DFT results

Compound  Symmetry  Case  experiment  Theory  Volume per atom [Å³/atom]
rhombohedral ordered Sc0.5In0.5N  R-3m  +2% (0001) biaxial strain  -  DFT (PBE)  12.6
delafossite CuTaN2  R-3m  +2.4% biaxial strain in the (0001) plane  unstrained CuTaN2 (R-3m): volume = 12.38 Å³/atom (293 K, diffraction)  DFT (r2SCAN)  12.9
1T-tantalum diselenide  P-3m1  -3% (0001) biaxial strain  unstrained TaSe2 (P63/mmc): volume = 21.75 Å³/atom (diffraction)  PBE+D3(BJ)  20.1
trigonal ordered W0.5Mo0.5Se2  P-3m1  -  -  vdW-DF-cx  20.5
monoclinic HfTi2N3  C2/m  ordered, space group C2/m  -  PET-OMat-S (machine-learned potential)  10.4
HfMoO5  Pm  at 2.5 GPa  -  DFT (r2SCAN)  12.8
orthorhombic IrNbS  Pmn21  -  -  DFT (PBE)  18.4
cubic barium titanate  -  uniaxially strained by -1.5% along [111]  unstrained BaTiO3 (Pm-3m): volume = 12.87 Å³/atom (diffraction)  rigid-ion Morse (force field)  12.7